Computed values

alpha-Ga2O3 by DFT-PBE -> enthalpy of formation -1.8 eV atom⁻¹ [measured: Ga2O3 (C2/m): formation enthalpy -1080 kJ/mol (298 K)]
orthorhombic HfCoPdSi2 [Cmme, no. 67] by DFT (LDA) (remark: doubtful: it includes the strain energy of another functional's geometry) -> enthalpy of formation -0.8 eV atom⁻¹
monoclinic La2Pd2ZnSn [Pc, no. 7] by PET-OMAD-S (machine-learned potential) -> enthalpy of formation -0.8 eV atom⁻¹
trigonal Ba2CaZr3O9 [P-3m1, no. 164] by SevenNet-0 (machine-learned potential) -> enthalpy of formation -3.2 eV atom⁻¹
MnCo7 [P4/mmm] by DFT-PBEsol -> enthalpy of formation 0.1 eV atom⁻¹
monoclinic Ge2SiN4 [Pm, no. 6] by DFT-PBEsol (remark: doubtful) -> enthalpy of formation -0.5 eV atom⁻¹
Bh CoPt by MACE-MPA-0 (machine-learned potential) -> enthalpy of formation 0.0 eV atom⁻¹ [measured: CoPt (P4/mmm): formation enthalpy -25 kJ/mol (thermochemical compilation)]
orthorhombic ordered Sn0.25Ge0.75S0.5Se0.5 [Imm2, no. 44] by optB88-vdW -> enthalpy of formation -0.4 eV atom⁻¹
monoclinic CoPt2Ni [Cm, no. 8] by PET-OMat-S (machine-learned potential) -> enthalpy of formation -0.1 eV atom⁻¹
Ca2SiO4 [P-3m1] by SevenNet-0 (machine-learned potential) -> enthalpy of formation -3.0 eV atom⁻¹ [measured: Ca2SiO4 (orthorhombic): formation enthalpy -3.432 eV/atom]
cubic W3SnC [Pm-3m, no. 221] by DFT-PBEsol -> enthalpy of formation 0.3 eV atom⁻¹
cubic Ba2ZrPbO6 [Fm-3m, no. 225] by DFT-PBE -> enthalpy of formation -2.5 eV atom⁻¹